DFT results

formula; space group; system; functional; remark; result; experimental value
MgPd14Sb; P4/mmm; Pt substituting for Pd (site 1 of 5), 1 in 28; WC; -; DOS within ~0.4 eV of E_F 1.192 states/eV per atom; -
Sr5Ga2Bi; #140; -; DFT (LDA); -; DOS within ~0.4 eV of E_F 0.826 states/eV per atom; -
CdI2-type VBr2; P-3m1; sheet, 2 layers; r2SCAN+D3(BJ); not the ground state; cleaving energy 0.25 J/m²; -
GeSe2; #122; -; DD-r2SCANH; -; "theoretical maximum bandgap in the neighbourhood of the Fermi energy 2.875 eV; theoretical ε(lowest unoccupied) − ε(highest occupied) 2.875 eV"; GeSe2 (amorphous, glass): optical gap = 2.24 eV (approximate)
HfZrTi2N4; P4mm; (110) surface, 4.4 Å film; DFT-r2SCAN; -; work function 2.79 eV; -
1T-VSe2; #164; S-for-Se substitution (S_Se), 1 in 18; HSE06+D3(BJ); doubtful: the cells may differ in a second way, such as a distortion that only some of them made, so their differences needn't come from the stated change; "DOS within ~0.4 eV of E_F 0.184 states/eV per atom; spin polarisation in the vicinity of the Fermi level 28.71 %; net spin magnetisation per cell 10.3 Bohr magnetons; max. atomic spin moment m_s 1.448 Bohr magnetons"; -
Mn3Fe2Co (010) surface; #35; 3.9 Å film; DFT-PBEsol; doubtful; magnetic moment per atom 1.20 μB/atom; -
Ca4Al5NiO13; #1; close pair; DFT-PBEsol; -; "net spin magnetisation per cell 6 Bohr magnetons; max. atomic spin moment m_s 1.823 Bohr magnetons; pair interaction energy E_int (negative values indicate attraction) -0.182 eV"; -
FeB4 (010) surface; #58; 10.5 Å film; DFT-r2SCAN; doubtful: it includes the strain energy of another functional's geometry; surface formation energy 3.70 J/m²; -
MoTlOI4; #5; two-dimensional (2D) nanosheet, 3 layers; DFT-HSE06; not the ground state; ionization potential (IP) 6.02 eV; -
Pd3Cd; P63/mmc; -; optB86b-vdW; -; DOS within ~0.4 eV of E_F 0.881 states/eV per atom; -
HfTiGe2O8; P2; neutral Ge vacancy (site 2 of 2), 24-atom cell, from the pure elements; DFT-r2SCAN; -; defect formation energy 11.01 eV; -
SrHfPt; #129; -; r2SCAN+SOC; -; DOS within ~0.2 eV of E_F 0.856 states/eV per atom; -
LiTaCoAl; #216; neutral Ta vacancy defect (VTa), 32-atom cell, from the pure elements; rev-vdW-DF2; -; defect formation energy 2.15 eV; -
WIr; P4/mmm; -; DFT-PBEsol; -; mean atomic volume 14.7 Å3/atom; WIr (Pmma): volume = 14.78 Å³/atom (diffraction)
Ba3CaGe2O8; P-3m1; H substituting for O (2-fold site), 1 in 16; DFT-HSE06; -; "theoretical maximum bandgap in the neighbourhood of the Fermi energy 3.927 eV; theoretical ε(lowest unoccupied) − ε(highest occupied) 1.566 eV; net spin magnetisation per cell 1 Bohr magnetons; max. atomic spin moment m_s 0.245 Bohr magnetons"; -
TiWCu (100) surface; #129; 4.7 Å film; vdW-DF; -; DOS within ~0.2 eV of E_F 1.048 states/eV per atom; -
ErAu2In (110) surface; #225; 4.9 Å film; DFT-r2SCAN; doubtful: this method may have relaxed the cell to another structure than the given one; "DOS within ~0.2 eV of E_F 1.006 states/eV per atom; spin polarisation in the vicinity of the Fermi level -55.22 %"; -
Pd8AuSn6 (10-11) surface; #148; 12.4 Å film; DFT-HSE06; -; work function 4.52 eV; -
La2Cu2AsP; #12; -; DFT-r2SCAN; -; theoretical electronic band gap 0.00 eV; -
MgTa2O6; #136; Ru-for-Ta substitution (RuTa), 1 in 8; DFT-PBEsol; -; "net spin magnetisation per cell 3 Bohr magnetons; max. atomic spin moment m_s 1.608 Bohr magnetons"; -
BaV2O6 (010) surface; #12; 3.7 Å film; MS0; -; ionization potential (IP) 7.16 eV; -
ScAgCuAl; #216; neutral Al vacancy defect (VAl), 32-atom cell; DFT-r2SCAN; -; "mean radial displacement of the defect's first coordination shell (positive outward) 0.031 Å; max. displacement of host atoms 0.076 Å"; -
CaWO4; #88; -; DFT-HSE06; -; "theoretical maximum bandgap in the neighbourhood of the Fermi energy 5.593 eV; theoretical ε(lowest unoccupied) − ε(highest occupied) 5.593 eV"; -
Ta3Mo5C4N4; #8; P-for-C substitution (PC) (site 3 of 3), 1 in 8; DFT-r2SCAN; -; DOS within ~0.4 eV of E_F 0.330 states/eV per atom; -
YSc2Hf3N6 (010) surface; #12; 4.8 Å film; DFT-PBEsol; -; work function 2.96 eV; -
Ga3AlP3Sb; #156; Ge-for-Ga substitution (GeGa) (site 2 of 6), 1 in 18; r2SCAN+rVV10; -; substitution energy E_sub 1.33 eV; -
MnFeSi; P-62m; -; DFT-r2SCAN; -; bulk modulus 163 GPa; -
MnTe; #119; Se-for-Te substitution (SeTe), 1 in 16; vdW-DF-C09; -; "theoretical maximum bandgap in the neighbourhood of the Fermi energy 1.072 eV; theoretical ε(lowest unoccupied) − ε(highest occupied) 1.072 eV"; undoped MnTe (NiAs type, P63/mmc): band gap = 1.3 eV (bulk crystal)
Ti5Rh4Pt (110) surface; #123; 4.1 Å film; r2SCAN+SOC; -; theoretical electronic band gap 0.00 eV; -
Y2CoAl (110) surface; #123; 7.2 Å film; DFT-HSE06; doubtful: it includes the strain energy of another functional's geometry; surface formation energy 1.34 J/m²; -
CaLa2Zn3; #123; -; DFT-PBEsol; -; bulk modulus 45 GPa; -